Q: What does LDA give for ordered In$_{0.5}$Ga$_{0.5}$N (P3m1)?
A: The heat of formation is -0.6 eV atom⁻¹.

In the lab, BN (P63mc) shows a density of 3.48 g/cm³ (wurtzite, 300 K) and a = 2.553, c = 4.228 Å (wurtzite, XRD).
Q: What does PBEsol give for w-BN (P63mc)?
A: The volumetric mass density is 3.501 g/cc, the ⟨d$_{NN}$⟩ is 1.560 Å, the a-axis lattice constant is 2.542 Å, the unit-cell parameter c is 4.205 Å and the average N-site bond length (4 nearest neighbors) is 1.564 Å.

Task: estimate the SevenNet-0 (machine-learned potential) result for Ba$_2$LaVO$_6$ (C2/m).
Answer: frequency of the lowest Γ-point optical mode (negative values denote imaginary frequencies) 33.44 cm^-1

As measured, Li2CoCl4 (Cmmm) has an ordered moment of 2.19 μB (for Co, in a crystal that orders only below 7 K, at 3.5 K, by neutron diffraction, on a powder).
Q: What does r2SCANh give for Li$_2$CoCl$_4$ (Cmmm) (under uniaxial strain of +1.5% in the [010] direction)?
A: The maximum atom-resolved spin moment is 2.644 Bohr magnetons.

Task: estimate the PBE result for CaMnGa$_3$ (P4/mmm).
Answer: maximum atom-resolved spin moment 3.240 Bohr magnetons

Task: estimate the PET-OMat-S (machine-learned potential) result for MnPtNi$_6$ (Fm-3m).
Answer: speed of sound (longitudinal, polycrystalline) 5.480 km/s, S-wave velocity of the polycrystalline material 2.920 km/s and θ$_D$^el 427.4 K

As measured, SrS (Fm-3m) at ambient pressure has a band gap of 4.1 eV.
Q: What does GW (G₀W₀@PBE) give for NaCl-type SrS (pressurized to 4.5 GPa)?
A: The calculated band gap is 3.9 eV.

Task: estimate the LDA result for a free-standing 2D crystal of BiTeCl.
Answer: IP 6.0 eV

Task: estimate the PBE+D3(BJ) result for HfZrTi2Se8 (Pmm2).
Answer: volume 24 Å³ per atom

Q: What does GFN1-xTB (tight binding) give for ordered Ge$_{0.9}$Si$_{0.1}$ (I-4m2)?
A: The volume is 24 Å³ per atom.

Q: What does PBE give for a free-standing 2D crystal of GeBrI (remark: doubtful)?
A: The IP is 6.3 eV.

Q: What does PBE+D3(BJ) give for ordered MoSe$_{1.5}$Te$_{0.5}$ (Pmm2) ((010)-plane biaxial strain: -0.75%) (remark: doubtful)?
A: The effective mass of electrons is 0.74 m₀.

Q: What does optB88-vdW give for Hf$_2$ZrSi$_3$N$_8$ (P1) ((010)-plane biaxial strain: +2%)?
A: The effective mass of electrons is 1.07 m₀.

Task: estimate the PET-OMat-S (machine-learned potential) result for Nb$_2$TiVS$_8$ (Cm) (under biaxial strain of +3% in the (001) plane, other dimensions fixed).
Answer: strain energy 16.73 meV/atom and average in-plane stress (σ$_{xx}$ + σ$_{yy}$)/2 (tensile > 0) 3.698 GPa

Task: estimate the PBE result for Pb$_2$ScBiO$_6$ (P4/mmm).
Answer: volume 15 Å³ per atom

Q: What does PBE give for Ba3ZnP2O (P4/mmm)?
A: The volume is 32 Å³ per atom.